1. monoclinic AsB3O6 [C2]: LDA cell volume per atom 10.3 A^3/atom
2. Ga4BAs5 [I-4m2], +2% uniaxial strain along [100]: r²SCAN+D4 cell volume per atom 20.8 A^3/atom
3. tetragonal CuSrO2, (001) in-plane biaxial strain of +0.8%: r²SCAN cell volume per atom 13.3 A^3/atom
4. PtTe [R-3m], -1.6% biaxial strain in the (0001) plane: r²SCAN+D3(BJ) cell volume per atom 22.6 A^3/atom; vs lab value: unstrained PtTe (R-3m): volume 22.65 Å³/atom (diffraction)
5. orthorhombic PbI2 [Pnma]: GGA-PBEsol cell volume per atom 37.1 A^3/atom; vs lab value: PbI2 (R-3m): volume 41.84 Å³/atom (diffraction)
6. cubic RhV6Si [Pm-3]: rSCAN cell volume per atom 13.1 A^3/atom
7. tetragonal BVO4 [I4_1/amd]: r²SCAN cell volume per atom 7.9 A^3/atom
8. rhombohedral RuLaBa2O6 [R-3], (0001) in-plane biaxial strain of +0.75%: SevenNet-0 (machine-learned potential) (remark: not the ground state) cell volume per atom 16.2 A^3/atom; vs lab value: unstrained RuLaBa2O6 (P-1): volume 15.59 Å³/atom (diffraction)